crystal & space group & theory & result & lab value \\
\hline
TlRbSe5 & Cm, monoclinic & r2SCAN+rVV10 & average electron effective mass 0.35 m₀ & - \\
C16H8Cl2N6NiO4 & P-1, triclinic & r2SCAN+rVV10 & elastic modulus c11 37.2 GPa; elastic modulus c12 15.0 GPa; elastic modulus c13 16.0 GPa; elastic modulus c22 36.9 GPa; elastic modulus c23 20.3 GPa; elastic modulus c33 193 GPa & - \\
Cr2CoSe3S & Cm, monoclinic & DFT (r2SCAN) & size of the S NMR quadrupolar coupling CQ 4.48 MHz; max. NQR freq. (S) 2.33 MHz & - \\
BaEr2NiO5 & Immm & r2SCAN+U & atomic volume 13.4 Å³/atom & volume = 13.44 Å³/atom (diffraction) \\
BaSr2Au4 & Immm & DFT (r2SCAN) & DOS at EF with SOC 0.43 per eV per atom & - \\
Al2Zn3Pd4 & C2/m, monoclinic & DFT (r2SCAN) & average Pd Bader charge -1.10 e; average Zn Bader charge 0.29 e; average Al Bader charge 1.76 e & - \\
MgCaBaSb2 & Cmc2_1, orthorhombic & r2SCAN+rVV10 & ∂Eg/∂p -80.8 meV/GPa; calculated ∂Eg/∂(ln V) 2.97 eV; calculated volume deformation potential of the minimum direct band gap 2.70 eV; bulk modulus B 36.8 GPa & - \\
Ti3MnSe6 & R-3, rhombohedral & DFT (r2SCAN) & Vzz at the Mn nucleus -2.23 ×10²¹ V/m²; Mn quadrupolar asymmetry parameter ηQ 0.00; size of the Mn NMR quadrupolar coupling CQ 17.8 MHz; max. NQR freq. (Mn) 5.35 MHz; Vzz at the Se nucleus 4.75 ×10²¹ V/m²; Se quadrupolar asymmetry parameter ηQ 0.12 & - \\